Computed values

* ZrPtS4 (P2/m), -3% biaxial strain in the (100) plane, other dimensions held: rev-vdW-DF2 calculated direct gap E_g,dir 0.703 eV
* B2 CsI, at 8 GPa: PBEsol+D3(BJ) electron effective mass m* 0.37 m_0 [experiment: CsI (CsCl type, Pm-3m) at ambient pressure: electron mass 0.42 m_e (band mass, not polaron mass)]
* LiAgTa2O6 (R3, #146), -3% biaxial strain in the (0001) plane, other dimensions held: PBE calculated direct gap E_g,dir 2.297 eV
* Cs2NaBiI6 (Fm-3m), -0.75% biaxial strain in the (111) plane: r²SCAN (remark: doubtful) hole effective mass m_h* harmonically averaged over directions 0.996 m_0
* HfZrWMo3 (R3m, #160), -1.5% biaxial strain in the (0001) plane: optB86b-vdW electronic density of states near the Fermi level (within about 0.2 eV) 0.507 states/eV per atom
* Bi (P4/nmm): optB88-vdW mean atomic volume 35.0 Å^3/atom [experiment: Bi (R-3m): volume 34.99 Å³/atom (4 K, diffraction)]
* RbZn2AsSe (I-4m2, #119): PBEsol mean atomic volume 27.6 Å^3/atom
* Ru4Co (R-3m, #166): PET-OMat-S (machine-learned potential) minimum optical phonon frequency ω_min at the Γ point (imaginary modes negative) 87.51 cm-1
* KInSe2 (P-4m2): PBEsol mean atomic volume 34.3 Å^3/atom [experiment: KInSe2 (C2/c): volume 31.17 Å³/atom (diffraction)]
* ZrNiAl-type HfRuP: PBE (remark: doubtful: it includes the strain energy of another functional's geometry) formation enthalpy -1.08 eV/atom
* MgCdZn2O4 (Pm, #6), +2% uniaxial strain along [001]: PBE+D3 hole effective mass m_h* harmonically averaged over directions 0.528 m_0
* CoZnO2 (P3m1, #156): rigid-ion Morse (force field) compression modulus 133 GPa
* ordered Si0.5Ge0.5 (P6_3mc, #186), -4.5% biaxial strain in the (0001) plane: r²SCAN (remark: without LO-TO splitting) highest phonon wavenumber at q = 0 (without LO–TO splitting) 538 cm-1 [experiment: Si0.5Ge0.5 (diamond-type random alloy, Fd-3m): highest zone-centre phonon 490 cm⁻¹ (film, 300 K, Raman scattering)]
* MnVAs2Br2 (Pm, #6): PBEsol largest on-site spin moment 2.953 Bohr magnetons
* In4Te2SeS (Pm, #6): PBE+D3(BJ) (remark: doubtful: the gap is so narrow that the bands may be inverted) electron effective mass m* 0.07 m_0
* Ga3AlAs4 (P3m1), +2.4% uniaxial strain along [0001]: GW (G0W0 from PBE) calculated VBM–CBM gap 1.24 eV [experiment: Ga0.75Al0.25As (alloy, F-43m): band gap 1.81 eV (film, 300 K, direct, reflectivity)]
* ZrGeO4 (Cmmm): WC electron effective mass m* 0.34 m_0
* Nb6InSn (Pm-3): PET-OMat-S (machine-learned potential) (remark: without LO-TO splitting) highest phonon wavenumber at q = 0 (without LO–TO splitting) 185 cm-1
* MoWS4 (P-6m2): LDA calculated VBM–CBM gap 0.74 eV [experiment: MoWS4 (alloy, P63/mmc): band gap 1.4 eV (photoluminescence at ambient conditions)]
* GaNbO4 (Cmmm, #65): PBE calculated VBM–CBM gap 1.54 eV
* tetragonal BaTiO3 (P4mm), +1.5% biaxial strain in the (001) plane, other dimensions held: PBE mean distance to the closest neighbouring atom 2.106 angstrom, min. Ti–1NN distance 1.807 angstrom, maximum first-shell bond length around titanium 2.038 angstrom
* AgTlTeO3 (Iba2, #45), +3.38% shear strain between [100] and [010]: rev-vdW-DF2 electron effective mass m* 0.58 m_0
* CoAu2CuSn4 (P2/m, #10): PBEsol electronic density of states near the Fermi level (within about 0.2 eV) 0.508 states/eV per atom
* GeBiSb3Te7 (P3m1, #156), +1.5% biaxial strain in the (0001) plane: rev-vdW-DF2 (remark: doubtful: the gap is so narrow that the bands may be crossed or inverted) calculated direct gap E_g,dir 0.119 eV
* orthorhombic NiGe (Pnma, #62), at 6 GPa: PBE maximum first-shell bond length around nickel 2.765 angstrom, ΔV/V_0 -4.006 %
* GaAlSb2 (Cm), +1% biaxial strain in the (001) plane: AM05 electronic density of states near the Fermi level (within about 0.2 eV) 0.394 states/eV per atom, strain energy E_s -2.561 meV/atom, mean in-plane stress (negative in compression) 1.125 GPa
* Ge3Si3N8 (P-6), +2.4% biaxial strain in the (0001) plane: PBE strain energy E_s 18.11 meV/atom, mean in-plane stress (negative in compression) 10.31 GPa
* NbTiCSi (P4/mmm, #123), at 1.5 GPa: WC electronic density of states near the Fermi level (within about 0.2 eV) 0.446 states/eV per atom, mean magnitude of the group velocity on the Fermi surface 4.844 10⁵ m/s
* SrCaTi2O6 (P4mm, #99), +3.6% biaxial strain in the (001) plane, other dimensions held: PBEsol mean distance to the closest neighbouring atom 2.046 angstrom
* ordered ZnS0.8Se0.2 (R3m, #160), -1.5% uniaxial strain along [11-20]: PBE electron effective mass m* 0.15 m_0
* Co6PtNi (P-6m2): r²SCAN (remark: doubtful: it includes the strain energy of another functional's geometry) formation enthalpy -0.06 eV/atom
* Hf2Co3Al (P6_3/mmc, #194): PBE formation enthalpy -0.49 eV/atom